First-principles data

We ran DFT-r2SCAN on monoclinic Ba2Cu3AgO4 in C2/m, No. 12 (-2% [010] uniaxial strain) and found that its lowest zone-center optical phonon frequency (negative if imaginary) is 20.97 cm⁻¹, its ε∞ (isotropic average) is 5.513 and its static refractive index n(0) averaged over directions is 2.348.

When trigonal LuMn2Sb2 in P-3m1, No. 164 is calculated with PBEsol+DMFT, the maximum PM-phase persistent d-shell moment is 3.561 Bohr magnetons and the maximum short-time (τ = 0) d-shell moment is 3.692 Bohr magnetons.

We ran DFT-PBEsol on triclinic AgAlSiTeSe3 in P1, No. 1 and found that its total (electronic + ionic) dielectric constant is 10.5.

When monoclinic GeSeH2 in Cm, No. 8 is calculated with DD-RSH-CAM, the computed VBM–CBM gap is 3.21 eV.

When trigonal CdZnSSe in P3m1, No. 156 is calculated with DFT-HSE06 (remark: without LO-TO splitting), the highest optical phonon frequency at Γ is 327 cm⁻¹.

When monoclinic CoCu2 in C2/m, No. 12 is calculated with PET-OMat-S (machine-learned potential), the atomic volume is 11.6 Å³/atom.

We ran DFT-HSE06 on tetragonal Cs2SCl4IBr in I4mm, No. 107 and found that its atomic volume is 34.7 Å³/atom.

When hexagonal TiS in P-6m2, No. 187 is calculated with mBEEF, the density of states within about 0.4 eV of the Fermi energy is 0.272 states/eV per atom.

We ran PET-MAD-S 1.6 (machine-learned potential) on monoclinic ordered Zr2Se0.5S0.5 in C2/m, No. 12 and found that its E_form is -1.12 eV atom⁻¹.

When CdZn3TeSSe2 in Amm2 is calculated with DFT-HSE06, the atomic volume is 25.2 Å³/atom.

We ran DFT-PBEsol on orthorhombic Sr2AgMg in Amm2, No. 38 (remark: without LO-TO splitting) and found that its highest optical phonon frequency at Γ is 210 cm⁻¹.

When monoclinic InAl3P2Sb2 in C2, No. 5 is calculated with DFT-PBEsol, the longitudinal wave speed cL in a polycrystal is 5.172 km/s, the speed of sound (shear waves, polycrystal) is 2.859 km/s and the Debye temperature from elastic constants is 322.1 K.

We ran DFT-r2SCAN on cubic NiP2 in Pa-3 and found that its Hill shear modulus is 117.0 GPa, its VRH Young's modulus is 280.8 GPa, its c11 is 382.6 GPa, its c12 is 42.45 GPa, its c44 is 90.72 GPa and its Voigt-Reuss-Hill Poisson ratio ν_VRH is 0.200.

When Co2WSi3 in P-4m2 is calculated with DFT-r2SCAN, the atomic volume is 13.4 Å³/atom.

We ran SevenNet-0 (machine-learned potential) on tetragonal CdSnSe2 in P4/mmm, No. 123 (remark: without LO-TO splitting) and found that its highest optical phonon frequency at Γ is 91 cm⁻¹.

When tetragonal CdSn3Se4 in P4/mmm, No. 123 is calculated with BEEF-vdW, the E_form is -0.45 eV atom⁻¹.

When tetragonal Cs2AuH5 in I4mm, No. 107 is calculated with DFT-HSE06, the atomic volume is 23.5 Å³/atom.

When tetragonal TlInSeCl6 in I-4, No. 82 (-1.6% [001] uniaxial strain) is calculated with GW (G0W0@r2SCAN), the computed VBM–CBM gap is 3.69 eV.

When theta-Al2O3 in C2/m (+0.8% uniaxial strain along [100]) is calculated with DFT-HSE06, the computed minimum vertical band gap is 6.849 eV. When unstrained Al2O3 (R-3c) is measured, the band gap is 8.8 eV.

We ran G0W0+BSE on rhombohedral CaB2GeO6 in R-3, No. 148 and found that its binding energy E_bind of the lowest momentum-direct exciton is 0.952 eV, its lowest bright exciton energy is 7.034 eV and its index of refraction n at a wavelength of 589 nm accounting for electron-hole attraction is 1.775.

When monoclinic SrAl2O4 in C2, No. 5 (-1.5% equibiaxial strain in (010)) is calculated with DFT (LDA), the computed minimum vertical band gap is 4.308 eV. Measurements on unstrained SrAl2O4 (P21) find a band gap of 6.5 eV.

When CdI2-type VI2 in P-3m1, No. 164 (-1.5% [1-100] uniaxial strain) is calculated with r2SCAN+rVV10, the largest on-site spin moment is 2.805 Bohr magnetons, the total energy per atom referenced to zero strain is 1.296 meV/atom and the uniaxial stress (tension positive) is -0.851 GPa.

We ran rSCAN on B3 AlSb (under biaxial strain of -3.6% in the (001) plane, other dimensions fixed) and found that its total energy per atom referenced to zero strain is 32.92 meV/atom and its mean in-plane stress σ∥ (positive = tensile) is -5.333 GPa.

When MgInAlSeS3 in P1 is calculated with optB88-vdW, the average electron effective mass is 0.27 m_0.